{"formula": "wurtzite GaSb", "sg": "P63mc", "xc": "PBEsol", "volume [Å^3/atom]": 28.6}
{"formula": "magnesium germanium nitride", "sg": "P21/c", "xc": "revTPSS", "volume [Å^3/atom]": 12.3}
{"formula": "Al3Ta2Sc2", "sg": "P6/mmm", "case": "+1% (0001) biaxial strain", "xc": "PBEsol", "volume [Å^3/atom]": 18.1}
{"formula": "sodium sulphide", "sg": "P63/mmc", "xc": "LDA", "volume [Å^3/atom]": 18.9, "experimental value": "Na2S (Fm-3m): volume = 23.39 Å³/atom (diffraction)"}
{"formula": "Ni7Pd2Fe2Mn", "sg": "P4mm", "case": "+2% (001) biaxial strain", "xc": "PBEsol", "volume [Å^3/atom]": 11.7}
{"formula": "H2MnO2", "sg": "C2/m", "case": "uniaxially strained by +1% along [100]", "xc": "rev-vdW-DF2", "volume [Å^3/atom]": 8.8, "experimental value": "unstrained H2MnO2 (P-3m1): volume = 8.20 Å³/atom (300 K, diffraction)"}
{"formula": "Sn4SiGe3", "sg": "Cm", "case": "-3% biaxial strain in the (001) plane", "xc": "PBEsol", "volume [Å^3/atom]": 27.0}
{"formula": "Ti2CuMnY4O12", "sg": "P-1", "case": "-3% (001) biaxial strain", "xc": "PBE", "volume [Å^3/atom]": 11.4}
{"formula": "ordered W0.75Mo0.25O3", "sg": "Pmm2", "case": "uniaxially strained by +3% along [010]", "xc": "SevenNet-0 (machine-learned potential)", "volume [Å^3/atom]": 14.6}
{"formula": "PtTiS4", "sg": "P2/m", "xc": "PBE+D3(BJ)", "volume [Å^3/atom]": 18.2}
{"formula": "barium ditelluride", "sg": "I4/mcm", "case": "+2% (001) biaxial strain", "xc": "PBEsol", "volume [Å^3/atom]": 38.0}
{"formula": "Hf2ZnMgO6", "sg": "Pmc21", "xc": "SevenNet-l3i5+D3(BJ) (machine-learned potential)", "volume [Å^3/atom]": 11.2}